Computed values

orthorhombic Hf2C3 (Cmcm, no. 63)
functional: DFT (PBEsol)
heat of formation: -0.14 eV/atom

trigonal ScBiH2ClI3 (P3m1, no. 156)
functional: rVV10
atomic volume: 24.6 Å³ per atom

tetragonal Ni2CuAl (P4/mmm, no. 123)
functional: hybrid DFT (HSE06)
Debye temperature derived from elastic moduli: 476.4 K

LaFe2C2 (I4/mmm)
functional: AM05+U
density of states N(E) averaged over approximately EF ± 0.2 eV: 0.677 states/eV per atom

WC-type WN, +4.5% uniaxial strain along [0001]
functional: DFT (PBEsol)
density of states N(E) averaged over approximately EF ± 0.2 eV: 0.536 states/eV per atom
⟨vF⟩: 7.064 10⁵ m/s
E_strained − E_unstrained: 32.27 meV atom⁻¹
σ (uniaxial, tension positive): 23.87 GPa

trigonal Ni5Al3 (P3m1, no. 156), no spin
functional: RPA@PBEsol
remark: doubtful: it includes the strain energy of another functional's geometry
E − E(FM start): 29.92 meV per Ni atom

tetragonal FeNiCu2 (I-4m2, no. 119), on the lattice of FePtCu2
functional: DFT (r2SCAN)
density of states N(E) averaged over approximately EF ± 0.2 eV: 0.573 states/eV per atom
⟨vF⟩: 3.865 10⁵ m/s
spin polarization near EF: -47.97 %
largest local spin magnetic moment μ_spin: 3.345 μB
μ_orb of the most magnetic element: 0.069 μB

Ge3SiC4 (P-6m2)
functional: HLE16
average electron effective mass: 0.54 m0

tetragonal Nb8Re (I4/mmm, no. 139)
functional: GFN1-xTB (tight binding)
G_VRH: 45.21 GPa
E_VRH: 118.3 GPa
C11: 148.1 GPa
C12: 76.10 GPa
C13: 80.60 GPa
C33: 159.2 GPa

orthorhombic MnFe14Al (Cmmm, no. 65)
functional: DFT (PBEsol)
maximum first-shell Al–neighbour separation r_max: 2.800 Å

triclinic Li2ZnBr2I2 (P1, no. 1)
functional: DFT (r2SCAN)
lowest zone-centre optic mode frequency (negative when imaginary): 48.67 cm⁻¹
direction-averaged optical dielectric constant: 3.213
directionally averaged long-wavelength refractive index: 1.793

tetragonal Ni5TlAs (P4/mmm, no. 123)
functional: LAK
atomic volume: 13.8 Å³ per atom

triclinic ScBiTe3 (P-1, no. 2)
functional: SevenNet-l3i5 (machine-learned potential)
lowest zone-centre optic mode frequency (negative when imaginary): 28.44 cm⁻¹

monoclinic Si4H8N2S2 (C2/c, no. 15)
functional: evGW0@PBEsol
calculated minimum direct band gap: 5.490 eV

tetragonal Hf2AuAl (I4/mmm, no. 139)
functional: GW (G0W0 from PBE)
density of states N(E) averaged over approximately EF ± 0.2 eV: 0.882 states/eV per atom
⟨vF⟩: 4.096 10⁵ m/s

cubic NbRu2Al (Pm-3m, no. 221)
functional: PET-OMat-S (machine-learned potential)
atomic volume: 14.9 Å³ per atom
measured: NbRu2Al (Fm-3m): volume = 14.43 Å³/atom (diffraction)

tetragonal In2Ga2AsSb3 (P4mm, no. 99)
functional: DFT (PBEsol)
reflectivity R(λ = 589 nm): 80.79 %
n at 589 nm: 2.138
extinction coefficient k at 589 nm: 5.888
n at 193 nm: 0.647
extinction coefficient k at 193 nm: 2.184

tetragonal Sc4PSe3 (I4/mmm, no. 139)
functional: SevenNet-0 (machine-learned potential)
G_VRH: 34.37 GPa
E_VRH: 90.22 GPa
C11: 161.6 GPa
C12: 41.93 GPa
C13: 39.59 GPa
C33: 156.3 GPa

monoclinic Y3AsOS2 (C2/m, no. 12)
functional: DFT (PBEsol)
atomic volume: 20.8 Å³ per atom

cubic LiTaRuSi (F-43m, no. 216)
functional: DFT (PBEsol)
directionally averaged hole effective mass (harmonic mean): 0.610 m0
G_VRH: 98.58 GPa
E_VRH: 254.3 GPa
C11: 281.1 GPa
C12: 162.4 GPa

trigonal Ta2Sn3S6Se4 (P3m1, no. 156)
functional: SCAN
density of states N(E) averaged over approximately EF ± 0.4 eV: 0.267 states/eV per atom

Ru4FeAl3 (P4/mmm), -1.5% uniaxial strain along [001]
functional: PBEsol+DMFT
largest paramagnetic-state d-shell local moment at long times: 2.298 μB
maximum short-time (τ = 0) d-shell moment: 2.617 μB
quasiparticle mass renormalization: 1.628

tetragonal MgFeRh4Al2 (P4/mmm, no. 123)
functional: MACE-MPA-0 (machine-learned potential)
heat of formation: -0.75 eV/atom

monoclinic YCuPbS3 (P21/m, no. 11)
functional: DFT (PBEsol)
remark: doubtful: it relaxed to a cell whose proportions differ from the given one's by over 8%
calculated minimum direct band gap: 1.549 eV

Pt3TiTeSe7 (Cm), +0.8% biaxial strain in the (001) plane
functional: BEEF-vdW
remark: doubtful: it relaxed to a cell whose proportions differ from the given one's by over 8%
atomic volume: 25.8 Å³ per atom

rhombohedral Ta3WCo8 (R3m, no. 160), no spin
functional: SCAN+rVV10
remark: doubtful: it includes the strain energy of another functional's geometry
relative energy (reference: run with ferromagnetic initial moments): 55.68 meV per Co atom

tetragonal AgCdPS4 (I-4, no. 82)
functional: hybrid DFT (HSE06)
atomic volume: 24.8 Å³ per atom

chalcopyrite MgSiAs2, +0.75% shear strain between [100] and [001]
functional: TASK
lowest photon energy hν with α ≥ 10 μm⁻¹: 3.337 eV
reflectivity R(λ = 589 nm): 23.71 %
n at 589 nm: 2.898
extinction coefficient k at 589 nm: 0.000
n at 193 nm: 1.894
extinction coefficient k at 193 nm: 2.459

triclinic C4H5BrN2O (P-1, no. 2), -3% biaxial strain in the (001) plane, other dimensions held
functional: HSE06+D3
average nearest-neighbour interatomic distance: 1.224 Å
minimum first-shell distance around C: 1.086 Å
maximum first-shell C–neighbour separation r_max: 1.470 Å

hexagonal Xe (P63/mmc, no. 194)
functional: PET-MAD-S 1.6+D3(BJ) (machine-learned potential)
G_VRH: 2.65 GPa
E_VRH: 6.58 GPa
C11: 8.29 GPa
C12: 3.00 GPa
C13: 1.57 GPa
C33: 9.21 GPa

tetragonal Na4TaNb3N8 (P-4, no. 81)
functional: DFT (r2SCAN)
heat of formation: -1.05 eV/atom

rhombohedral InAl6P7 (R3m, no. 160), -2% uniaxial strain along [11-20]
functional: hybrid DFT (HSE06)
calculated minimum direct band gap: 2.822 eV
E_strained − E_unstrained: 3.544 meV atom⁻¹
σ (uniaxial, tension positive): -2.682 GPa